GaP by DFT-PBE => bulk modulus B$_0$ 77 GPa [experiment: bulk modulus = 87.4 GPa (zincblende, EXAFS)]
Ta$_2$TiNbV$_2$C$_4$ (space group Pm) by MACE-MPA-0 (machine-learned potential) => bulk modulus B$_0$ 253 GPa
Sn2GeSiO8 (space group I-4) by MACE-MPA-0 (machine-learned potential) => bulk modulus B$_0$ 191 GPa
CsCdSb (space group P4/nmm) by r²SCAN+D4 => bulk modulus B$_0$ 21 GPa
Sc$_2$InAl$_2$N$_5$ (space group R$\bar{3}$m) by PET-MAD-S 1.6 (machine-learned potential) => bulk modulus B$_0$ 221 GPa
CsCl-type TiRu by PET-MAD-S 1.6 (machine-learned potential) => bulk modulus B$_0$ 167 GPa
ordered Ta$_{0.5}$Nb$_{0.5}$C (space group Ama2) by PET-OMAD-S (machine-learned potential) => bulk modulus B$_0$ 264 GPa
GeSi$_6$C$_6$Sn (space group R3m) by DFT-PBE => bulk modulus B$_0$ 162 GPa
Au$_2$In$_2$SnSb (space group Pmm2) by MACE-MPA-0 (machine-learned potential) => bulk modulus B$_0$ 60 GPa
Ni$_5$CuAl$_6$ (space group Cmmm) by MACE-MPA-0 (machine-learned potential) => bulk modulus B$_0$ 165 GPa
ScInGa$_2$O$_6$ (space group R3) by MACE-MPA-0 (machine-learned potential) => bulk modulus B$_0$ 177 GPa
InPbI$_3$ (space group Cmcm) by PET-MAD-S 1.6 (machine-learned potential) => bulk modulus B$_0$ 18 GPa
Cd4SeSTe2 (space group P4/mmm) by PET-OMat-S (machine-learned potential) => bulk modulus B$_0$ 53 GPa
ScBN2 (space group P4/mmm) by DFT-PBE => bulk modulus B$_0$ 200 GPa
RuO$_2$ (space group P4$_2$/mnm) by PET-MAD-S 1.6 (machine-learned potential) => bulk modulus B$_0$ 244 GPa [experiment: bulk modulus = 270 GPa (single crystal, high-pressure single-crystal X-ray diffraction)]
zinc-blende ZnS (space group F-43m) by DFT (r2SCAN) => bulk modulus B$_0$ 80 GPa [experiment: bulk modulus = 76 GPa (cubic ZnS type, mean cation polyhedral modulus, equals crystal's by symmetry)]
Fe (space group Fm$\bar{3}$m) by PET-OMat-S (machine-learned potential) => bulk modulus B$_0$ 109 GPa [experiment: Fe (bcc, Im-3m): bulk modulus = 168.3 GPa]
Cu$_2$CoPtAl$_4$ (space group Cmmm) by MACE-MPA-0 (machine-learned potential) (remark: doubtful: it relaxed to a cell whose proportions differ from the given one's by over 8%) => bulk modulus B$_0$ 156 GPa
ordered Ge$_{0.5}$Si$_{0.5}$O$_2$ (space group P$\bar{4}$2$_1$m) by r²SCAN+D3(BJ)-ATM => bulk modulus B$_0$ 285 GPa
Heusler YCu$_2$In by DFT (r2SCAN) => bulk modulus B$_0$ 94 GPa
Ga2PAs (space group P3m1), on the lattice of Al2PAs by PET-OMat-S (machine-learned potential) => bulk modulus B$_0$ 68 GPa
beta-SrBr$_2$ by DFT-PBEsol => bulk modulus B$_0$ 32 GPa
ordered Mg$_{0.75}$Zn$_{0.25}$O (space group Cmmm) by DFT (LDA) => bulk modulus B$_0$ 172 GPa
ZrV$_2$N$_3$ (space group I4/mmm) by MACE-MPA-0 (machine-learned potential) (remark: doubtful: the cell is unstable against strain in DFT) => bulk modulus B$_0$ 212 GPa
Nb by DFT-PBE => bulk modulus B$_0$ 171 GPa [experiment: bulk modulus = 170 GPa (bcc)]
trigonal Te (space group P3$_2$21) by DFT (LDA) => bulk modulus B$_0$ 40 GPa [experiment: bulk modulus = 24 GPa]
Cu$_2$PdH$_2$ (space group I4/mmm) by SevenNet-0 (machine-learned potential) => bulk modulus B$_0$ 129 GPa
NaMnAs (space group P4/nmm) by DFT-PBEsol => bulk modulus B$_0$ 42 GPa
PbVNAs (space group P3m1) by PET-OMat-S (machine-learned potential) => bulk modulus B$_0$ 79 GPa
Ti (space group Fm-3m) by rev-vdW-DF2 => bulk modulus B$_0$ 113 GPa [experiment: Ti (hcp, P63/mmc): bulk modulus = 106 GPa]
BaPd$_2$CTe (space group P4mm) by PET-MAD-S 1.6 (machine-learned potential) => bulk modulus B$_0$ 64 GPa
ordered Si$_{0.5}$Ge$_{0.5}$ (space group P3m1) by GFN1-xTB (tight binding) => bulk modulus B$_0$ 77 GPa